Simulation summary

## Ca2SCl2 in P-3m1
DFT-r2SCAN results
bulk modulus K: 19 GPa

## half-Heusler LiMgSb in F-43m
the RPA on formation and cohesion (on r2SCAN's orbitals) results
E_coh (RPA): 2.57 eV per atom
ACFDT-RPA formation energy: -0.721 eV per atom

## MnIr2 in Cmcm, (131) surface
DFT-r2SCAN results
work function: 4.94 eV

## alpha-beryllium hydride in Ibam, nonmagnetic calculation
r2SCAN+rVV10 results
volume per atom: 7.7 Å³/atom
measured: BeH2 (Ibam): volume 8.09 Å³/atom (diffraction)

## La3MnBi5 in P63/mcm
DFT-r2SCAN results
magnetization M: 0.42 μB per atom

## Ca4AuGa3 in Pmm2
DFT-PBEsol results
ρ: 4.70 g/cm3
energy above the convex hull of competing phases: 23 meV per atom
electronic DOS g(E_F): 0.67 per eV per atom

## Ti6SiN4 in Cmcm
DFT-r2SCAN results
modulus of rigidity (G): 133 GPa
Young modulus: 333 GPa

## Mn4Al5 in C2/m, double counting: fixed, bands: r2scan, kelvin: 600
r2SCAN+DMFT at 600 K with a fixed double counting, paramagnetic results
charge gap of the paramagnetic DMFT solution: 0.0 eV
long-lived local magnetic moment (DMFT): 2.36 μB
largest instantaneous local magnetic moment along one axis from DMFT: 2.82 μB

## Fe2Al4O9 in P-3c1
DFT-HSE06 results
max. atomic moment: 4.00 μB
μ_0M: 0.00 T
min(E_non-FM) − E_FM: -1 meV per magnetic atom

## Al8SiO14 in Pmc21
DFT-r2SCAN results
ρ: 2.99 g/cm3
energy above the convex hull of competing phases: 104 meV per atom
atomization energy per atom: 6.35 eV per atom

## Ba4P2O in Pbca, no spin
DFT-r2SCAN results
theoretical smallest valence-to-conduction band separation at the same k-point: 1.46 eV

## ilmenite cadmium metastannate
the RPA on formation and cohesion (on r2SCAN's orbitals) results
E_coh (RPA): 4.03 eV per atom

## Sc2Fe in I4/mmm
DFT-r2SCAN results
remark: the magnetic order is undecided
max. atomic moment: 0.37 μB
μ_0M: 0.00 T
modulus of the electron spin polarization P(E_F): 0.00 %
min(E_non-FM) − E_FM: -2.8 meV per magnetic atom

## CsMgH3 in R-3m
DFT-r2SCAN results
modulus of rigidity (G): 20 GPa
Young modulus: 48 GPa

## chalcopyrite magnesium germanium phosphide
DFT (LDA) results
ρ: 3.08 g/cm3
energy above the convex hull of competing phases: 33 meV per atom
measured: MgGeP2 (sphalerite, F-43m): density 2.92 g/cm³ (298 K, X-ray)

## Co3Al2Ge2 in Immm
DFT-r2SCAN results
ρ: 6.97 g/cm3
energy above the convex hull of competing phases: 85 meV per atom
atomization energy per atom: 4.41 eV per atom
electronic DOS g(E_F): 0.36 per eV per atom